Calculated properties

A neutral oxygen vacancy defect (v(O)) in Ag1 N1 O2 in No. 44 (32-atom cell, from the pure elements) was studied in rev-vdW-DF2, where its formation energy equals 2.50 eV.

Ge1 In2 O7 Si1 in No. 8 was studied in PBEsol+D3(BJ), where its formation energy equals -2.06 eV per atom.

Within PBE, a neutral zirconium-on-titanium antisite defect (Zr(Ti)) in lead zirconium titanium oxide Pb3ZrTi2O9 in No. 35 (30-atom cell) is found to have a largest shift of a host atom of 0.135 Å.

Within r2SCAN, a neutral sulfur-on-molybdenum antisite defect (S(Mo)) in Mo1 S3 Se1 Ti1 in No. 156 (24-atom cell) (remark: doubtful) is found to have a density of states within about 0.4 eV of the Fermi level of 0.441 states/eV per atom.

Experiment gives bulk AlP (F-43m) a band gap of 2.45 eV (300 K, indirect). Within HSE06, the (11-20) surface of wurtzite AlP in P63mc (5.8 Å film) is found to have a computed band gap of 2.01 eV.

Within MACE-MPA-0+D3(BJ) (machine-learned potential), Al1 Bi1 La1 O6 Sc1 in No. 146 is found to have a bulk modulus of 145 GPa.

RbBiO2 in C2/c was studied in PBE, where its volume equals 22.9 Å³ per atom.

As measured, bulk ZnO (P63mc) has a band gap of 3.2 eV (bulk). A (100)-oriented surface of zinc oxide ZnO in No. 136 (11.1 Å film) was studied in LDA, where its computed smallest direct gap equals 1.034 eV.

Within SevenNet-0 (machine-learned potential), a (11-20)-oriented surface of Al1 As2 Ga2 Sb1 in No. 156 (8.3 Å film) is found to have a surface energy of 0.45 J/m².

Within PBEsol, a (010)-oriented surface of H1 K1 S1 in No. 11 (9.7 Å film) is found to have an electron affinity of 1.79 eV.

Within HSE06, the scandium yttrium nitride Sc4YN5 in No. 12 is found to have a computed band gap of 0.96 eV.

Within rev-vdW-DF2, C3 Ge2 Pb1 in No. 156 is found to have a formation energy of 0.89 eV per atom.

A (110)-oriented surface of Mg-Li-Sn compound MgLiSn in No. 216 (11.2 Å film) was studied in PBEsol, where its computed band gap equals 0.00 eV.

Zn4CdHgS6 in Pm was studied in PBEsol, where its hole mass (harmonic mean over directions) equals 0.317 m_e and its energy of mixing from Cd5HgS6 and Zn5HgS6 in the Pm structure equals 7.419 meV/atom.

the magnesium cadmium oxide MgCd2O3 in No. 8 was studied in r2SCAN, where its volume equals 14.8 Å³ per atom.

Within PBE, the cadmium mercury zinc selenide CdHgZn6Se8 in No. 8 is found to have a volume of 25.2 Å³ per atom.

In the lab, LiMgN (alloy, Fm-3m) shows a band gap of 3.2 eV (photoacoustic spectroscopy). orthorhombic LiMgN was studied in HSE06@PBE, where its computed band gap equals 3.52 eV.

Within LDA, the vanadium tungsten carbide V3WC4 in No. 221 is found to have a density of states within about 0.4 eV of the Fermi level of 0.546 states/eV per atom.

Experiment gives ZnSnO3 (R-3) an optical gap of 3.7 eV (at an unstated temperature, by optical absorption). ilmenite-type ZnSnO3 in No. 148 was studied in PBE, where its computed band gap equals 1.27 eV.

RbKTc2O8 in I-4 was studied in revPBE, where its computed band gap equals 3.38 eV.

As measured, AlN (P63mc) has a volume of 10.43 Å³/atom (diffraction). Within PBE, 3C-AlN is found to have a volume of 10.6 Å³ per atom.

Within PBE, a (001)-oriented surface of Na-Tl compound NaTl in No. 227 (15.0 Å film) (remark: doubtful: it includes the strain energy of another functional's geometry) is found to have a surface energy of 0.32 J/m².

Al3 Ga1 In2 O12 Sc2 in No. 146 was studied in revTPSS (remark: doubtful: it includes the strain energy of another functional's geometry), where its formation energy equals -2.64 eV per atom.

Within PBE, a neutral tin vacancy defect (v(Sn)) in C2 Ge1 Si2 Sn1 in No. 156 (24-atom cell) is found to have a density of states within about 0.4 eV of the Fermi level of 0.253 states/eV per atom.

Within PBEsol, the lanthanum copper silicide LaCu2Si2 in No. 139 is found to have a density of states within about 0.4 eV of the Fermi level of 0.271 states/eV per atom.

A neutral germanium vacancy defect (v(Ge)) in sodium aluminum germanide NaAlGe in No. 129 (24-atom cell, from the pure elements) was studied in PBE, where its formation energy equals 1.38 eV.

A neutral nitrogen vacancy defect (v(N)) in Al1 Ga1 N1 P1 in No. 25 (32-atom cell, from the pure elements) was studied in PET-OMAD-S (machine-learned potential), where its formation energy equals 2.57 eV.

A neutral aluminum vacancy defect (v(Al)) (site 4 of 4) in Al4 N3 P1 in No. 6 (under +1.5% of biaxial strain in the (001) plane (on the ordered crystal's own axes), 32-atom cell) was studied in PBE, where its net spin moment of the cell equals 1 μB and its largest spin moment on one atom equals 0.267 μB.

When ScAlO3 (orthorhombic perovskite, Pnma) is measured, the bulk modulus is 232 GPa (298 K). the scandium aluminum oxide ScAlO3 in No. 161 was studied in SevenNet-0 (machine-learned potential), where its bulk modulus equals 184 GPa.

Within PBE, a (001) film of BaAgO2 (about 9 Å thick (on the ordered crystal's own axes)) is found to have an ionization potential of 4.21 eV.

Within r2SCAN+D3(BJ), a (110)-oriented surface of cesium potassium fluoride CsKF2 in No. 123 (11.4 Å film) (remark: doubtful: it includes the strain energy of another functional's geometry) is found to have a surface energy of 0.17 J/m².

Se substituting for Te (site 3 of 5) in Sn2Sb2Te5 in Cm (1 in 20) was studied in PBEsol, where its computed gap between filled and empty levels equals 0.000 eV.